Computed values

With optB88-vdW, we obtain for RbBr (Pm-3m, no. 221) (+1% biaxial strain in the (001) plane) a volume of 35.5 Å³ per atom. Experimentally, unstrained RbBr (Fm-3m) has a volume of 40.65 Å³/atom (diffraction). Calculations on InNbC2 (P3m1, no. 156) (P3m1 order with 12% unlike pairs) with DFT (PBEsol) yield a volume of 14.8 Å³ per atom.